{"compound": "monoclinic BClBrI", "space_group": "No. 11", "method": "HSE06+D3", "atomic volume [Å³/atom]": 37}
{"compound": "rhombohedral B7P2N3Sb2", "space_group": "No. 160", "method": "GAM", "atomic volume [Å³/atom]": 11}
{"compound": "rhombohedral MgCdZnMoO6", "space_group": "No. 146", "method": "SevenNet-l3i5 (machine-learned potential)", "atomic volume [Å³/atom]": 12}
{"compound": "zinc-blende BeSe", "space_group": "F-43m", "system": "+1% biaxial strain in the (001) plane", "method": "r2SCAN meta-GGA", "atomic volume [Å³/atom]": 17}
{"compound": "A15 Mo3Si", "space_group": "No. 223", "method": "DFT-LDA", "atomic volume [Å³/atom]": 14, "experiment": "volume 14.64 Å³/atom (diffraction)"}
{"compound": "Ba3CaMg2", "space_group": "P4/mmm", "method": "r2SCAN meta-GGA", "atomic volume [Å³/atom]": 46}
{"compound": "monoclinic CaMgTl2I6", "space_group": "No. 6", "method": "rVV10", "atomic volume [Å³/atom]": 39}
{"compound": "tetragonal Sc2CoIn", "space_group": "No. 123", "system": "-1.5% biaxial strain in the (100) plane", "method": "PET-OMat-S (machine-learned potential)", "atomic volume [Å³/atom]": 19}
{"compound": "rhombohedral MgZn4S3Se2", "space_group": "No. 160", "system": "+3.6% uniaxial strain along [1-100]", "method": "PBEsol+D3(BJ)", "atomic volume [Å³/atom]": 21}
{"compound": "tetragonal MoRh2Si", "space_group": "No. 123", "method": "MS-PBEl", "atomic volume [Å³/atom]": 14}
{"compound": "trigonal SrZrCu2Zn2", "space_group": "No. 164", "method": "DFT-LDA", "atomic volume [Å³/atom]": 19}
{"compound": "orthorhombic VZn5", "space_group": "No. 65", "method": "HSE06 hybrid DFT", "atomic volume [Å³/atom]": 14}
{"compound": "tetragonal ordered Mg0.25Cd0.75Te", "space_group": "No. 121", "method": "PET-OMAD-S (machine-learned potential)", "atomic volume [Å³/atom]": 34}
{"compound": "triclinic LiAgPbSnS2Se2", "space_group": "No. 1", "method": "TPSS", "atomic volume [Å³/atom]": 25}
{"compound": "monoclinic Ba2La2TeS3", "space_group": "No. 8", "method": "DFT (PBEsol)", "atomic volume [Å³/atom]": 30}
{"compound": "rhombohedral Mo2Si3C5", "space_group": "No. 160", "system": "+1% biaxial strain in the (0001) plane", "method": "HSE06 hybrid DFT", "atomic volume [Å³/atom]": 11}